Simulation summary

crystal  space group  system  theory  remark  result  observed
Mg3Hg2S3Te2  I-4m2  -  r2SCAN meta-GGA  doubtful  harmonic mean of the directional hole effective masses 0.366 m_0  -
Pb2Lu2ZnW2O12  R-3  -  MACE-MPA-0+D3(BJ) (machine-learned potential)  -  bulk modulus B0 123 GPa  -
AgCNO  Pnnm  -  r2SCAN meta-GGA  -  harmonic mean of the directional hole effective masses 1.709 m_0; median of the energy distribution of optical transitions 8.193 eV  -
Ti4Al3  P6/mmm  -  OFR2  doubtful: it includes the strain energy of another functional's geometry  heat of formation -0.38 eV atom⁻¹  -
HfVSn3S10  P3m1  -  r2SCAN+D3(BJ)  -  mean atomic volume 21.7 Å³ per atom  -
Sn3SbO4F3  R3  -  DFT-LDA  doubtful: it includes the strain energy of another functional's geometry  heat of formation -1.89 eV atom⁻¹  -
Cu4B4TeSSe6  P1  -  BEEF-vdW  -  harmonic mean of the directional hole effective masses 0.384 m_0  -
CdZn2SeTe2  P3m1  -  HSE06 hybrid DFT  -  lattice parameter a 4.331 Å; c-axis lattice parameter 10.71 Å; theoretical density 5.509 g cm⁻³; ⟨dNN⟩ 2.630 Å; smallest first-neighbour distance of selenium 2.594 Å; first-shell Se bond distance (max.) 2.649 Å  -
Sr2PbH8  C2/m  -  B3LYP  -  computed energy band gap 2.47 eV  -
PdAuAl2  P-3m1  -  RPA@r2SCAN  -  heat of formation -0.49 eV atom⁻¹  -
Ni4AgSn  C2/m  -  r2SCAN meta-GGA  doubtful: the average over energy may be far from the value at the Fermi level itself, and can even change the other way  density of states within about 0.2 eV of the Fermi energy 0.849 states/eV per atom  -
CdZn2Se3  P3m1  -  HSE06 hybrid DFT  -  mean atomic volume 25.1 Å³ per atom  -
Ba4ZrSn2RuO12  R-3m  -  r2SCAN meta-GGA  -  theoretical density 6.478 g cm⁻³; ⟨dNN⟩ 2.190 Å; lattice parameter a 5.923 Å; c-axis lattice parameter 29.64 Å; average distance from the Zr site to its 6 nearest neighbors 2.078 Å  -
C3H9ClGe  P21/m  at 4 GPa  HSE06+D3  -  computed energy band gap 6.85 eV  -
CaCo2Si2  I4/mmm  -  r2SCAN meta-GGA  -  elastic constant C33 170.7 GPa; elastic constant C44 95.49 GPa; Hill-averaged Poisson ratio 0.197; vL (polycrystal) 7.072 km/s; vt (polycrystal) 4.343 km/s; θD from elastic constants 581.6 K  -
Cr8Pt  I4/mmm  on the lattice of V8Pt  r2SCAN meta-GGA  -  ⟨dNN⟩ 2.475 Å; average distance from the Cr site to its 14 nearest neighbors 2.755 Å  -
NpSn3  P4/mmm  +1.5% biaxial strain in the (100) plane, other dimensions held  PBEsol+SOC  -  net spin moment 0.00 μ_B/atom  -
Hf9Ni11  I4/m  at 2 GPa  r2SCAN+SOC  -  density of states within about 0.4 eV of the Fermi energy 0.598 states/eV per atom  -
Ta3VIr2  Fmm2  -  DFT-LDA  doubtful: it includes the strain energy of another functional's geometry  heat of formation -0.28 eV atom⁻¹  -
ZrNbMn2  I41/amd  no spin  DFT (PBEsol)  -  density of states within about 0.4 eV of the Fermi energy 0.890 states/eV per atom; E − EFM (FM-initialized reference) 2.76 meV per Mn atom  -
CaH2 (calcium hydride)  Fm-3m  -  r2SCAN meta-GGA  -  computed lowest direct bandgap 3.452 eV  -
Cu2Ag3Sn  Cmmm  -  r2SCAN meta-GGA  -  density of states within about 0.2 eV of the Fermi energy 0.277 states/eV per atom  -
Mg4CdHgSn2Se8  Pm  -  HSE06 hybrid DFT  -  computed energy band gap 1.77 eV  -
SrPtGe  P213  -  r2SCAN meta-GGA  -  density of states within about 0.4 eV of the Fermi energy 0.246 states/eV per atom  -
Co2NiPtAl4  Pmm2  -  DFT (PBEsol)  -  density of states within about 0.2 eV of the Fermi energy 0.525 states/eV per atom; spin polarisation of the electronic states near the Fermi level 3.21 %; Hill shear modulus 60.84 GPa; Hill-averaged Young's modulus 164.5 GPa; maximum local spin moment 0.520 Bohr magnetons; Hill-averaged Poisson ratio 0.352  -
Zr2WS2Se4  P3m1  -  r2SCAN meta-GGA  -  density of states within about 0.2 eV of the Fermi energy 0.230 states/eV per atom  -
MnCo3  P63/mmc  -  DFT (PBEsol)  doubtful  net spin moment 0.49 μ_B/atom  Co0.75Mn0.25 (alloy, Fm-3m): saturation moment per atom = 0.5 μB (magnetisation)
Sc2NAs  R-3m  -  MACE-MPA-0 (machine-learned potential)  -  bulk modulus B0 128 GPa  -
IrAgZnGa  F-43m  on the lattice of IrRhZnGa  DFT-LDA  -  density of states within about 0.2 eV of the Fermi energy 0.355 states/eV per atom; mean magnitude of the group velocity on the Fermi surface 8.595 10⁵ m/s  -
Ti2BiSb3  Fmm2  -  MACE-MPA-0 (machine-learned potential)  -  heat of formation -0.32 eV atom⁻¹  -
Hg3MgS2Se2  Cmm2  -  r2SCAN meta-GGA  -  mean atomic volume 26.9 Å³ per atom  -
Co2B (dicobalt boride)  I4/mcm  -  MS-B86bl  -  mean atomic volume 8.6 Å³ per atom  volume = 8.85 Å³/atom (diffraction)